Computed values

## In3GaP2Sb2 in R3m, (11-20) surface, 8.6 Å film
hybrid DFT (HSE06) results
theoretical band gap: 1.62 eV

## orthorhombic La₃PAs₂ in Immm, no. 71, (001)-oriented surface, thickness t = 6.4 Å
DFT (r2SCAN) results
theoretical band gap: 0.00 eV

## RuIr₂Co₂, slab model of the (0001) surface, approximately 10 Å thick, indexed in the ordered unit cell, with Ag on the outermost Ir sites
BEEF-vdW results
theoretical band gap: 0.00 eV

## WSnTe4 in P1
hybrid DFT (HSE06) results
theoretical band gap: 0.00 eV

## trigonal Pb₅CdS₆ in P-3m1, no. 164, (10-10)-oriented surface, thickness t = 3.6 Å
DFT (r2SCAN) results
theoretical band gap: 1.22 eV

## Ti3Ag4 in I4/mmm
hybrid DFT (HSE06) results
theoretical band gap: 0.00 eV

## orthorhombic ordered MoS₁.₅Se₀.₅ in Pmc2₁, no. 26, two-dimensional structure, 1-layer
HSE06+D3 results
theoretical band gap: 2.24 eV
measured: MoS1.5Se0.5 (alloy, P63/mmc): optical gap = 1.79 eV (1 layer, photoluminescence)

## KZrTe₂, slab model of the (11-20) surface, approximately 8 Å thick, indexed in the ordered unit cell, with Cs on the outermost K sites
hybrid DFT (HSE06) results
theoretical band gap: 0.00 eV

## hexagonal CsScS₂ in P6₃/mmc, no. 194, (11-20)-oriented surface, thickness t = 3.8 Å
hybrid DFT (HSE06) results
theoretical band gap: 3.83 eV

## monoclinic UCuO₄ in P2₁/c, no. 14, (001)-oriented surface, thickness t = 11.4 Å
DFT-PBEsol results
theoretical band gap: 0.00 eV

## Ta5Mn4Fe in P4/mmm
hybrid DFT (HSE06) results
theoretical band gap: 0.00 eV

## orthorhombic RbNaCuAs in Ama2, no. 40
DFT (LDA) results
theoretical band gap: 0.65 eV

## trigonal ZrPd₂O₆ in P-31m, no. 162, (11-20)-oriented surface, thickness t = 5.1 Å
HISS results
theoretical band gap: 2.76 eV

## rhombohedral KMnF₆ in R-3m, no. 166
DFT-PBEsol results
theoretical band gap: 0.00 eV

## orthorhombic Ba₄FeCuO₄F₄ in Cmmm, no. 65
DFT-PBEsol results
theoretical band gap: 0.00 eV

## tetragonal TiNbGe in P4/nmm, no. 129, (101)-oriented surface, thickness t = 9.7 Å
hybrid DFT (HSE06) results
theoretical band gap: 0.00 eV

## tetragonal Zr₂NbCN₂ in I4/mmm, no. 139, (001)-oriented surface, thickness t = 13.7 Å
PBEsol+DMFT results
theoretical band gap: 0.00 eV

## tetragonal Ca₄SnP in P4/mmm, no. 123, (101)-oriented surface, thickness t = 12.3 Å
hybrid DFT (HSE06) results
theoretical band gap: 0.00 eV

## PtCu4 in I4/m, (001) surface, 3.7 Å film
DFT (r2SCAN) results
theoretical band gap: 0.00 eV

## tetragonal YSc₄Pd₅ in P4/mmm, no. 123, (110)-oriented surface, thickness t = 9.4 Å
hybrid DFT (HSE06) results
theoretical band gap: 0.00 eV

## monoclinic Ba₃Zn₄Ge₂ in C2/m, no. 12, (110)-oriented surface, thickness t = 16.5 Å
DFT (r2SCAN) results
theoretical band gap: 0.00 eV

## monoclinic Cs₂CdAsH in P2₁/m, no. 11, (100)-oriented surface, thickness t = 7.2 Å
optB88-vdW results
remark: doubtful: the k-points may have missed a band edge, or a crossing of bands
theoretical band gap: 1.64 eV

## monoclinic Cu₂HgSnSeTe₃ in Cm, no. 8
DFT (LDA) results
theoretical band gap: 0.00 eV

## hexagonal La₃RuIn in P6₃/mmc, no. 194, (10-10)-oriented surface, thickness t = 19.5 Å
HSEsol results
theoretical band gap: 0.00 eV

## tetragonal MnAu₂Ag in I-4m2, no. 119, (100)-oriented surface, thickness t = 6.0 Å
hybrid DFT (HSE06) results
theoretical band gap: 0.00 eV

## orthorhombic MgCd₂STe₂ in Imm2, no. 44
HISS results
theoretical band gap: 2.18 eV

## monoclinic AgBO₂ in C2/c, no. 15, (001)-oriented surface, thickness t = 7.6 Å
HSE12 results
theoretical band gap: 4.23 eV

## CsKPt2O4 in Amm2, (010) surface, 10.2 Å film
hybrid DFT (HSE06) results
theoretical band gap: 0.00 eV

## ZrTi3N2 in Amm2, (010) surface, 10.4 Å film
hybrid DFT (HSE06) results
theoretical band gap: 0.00 eV

## orthorhombic SnTiS₂Te₂ in Imm2, no. 44
hybrid DFT (HSE06) results
theoretical band gap: 0.00 eV

## SrPtAs, (11-20) film, about 11 Å thick (on the ordered crystal's own axes), with Ca for the outermost Sr
hybrid DFT (HSE06) results
theoretical band gap: 0.00 eV

## orthorhombic In₂AsPS₆ in Imm2, no. 44
hybrid DFT (HSE06) results
remark: doubtful: two programs disagree under PBEsol
theoretical band gap: 2.03 eV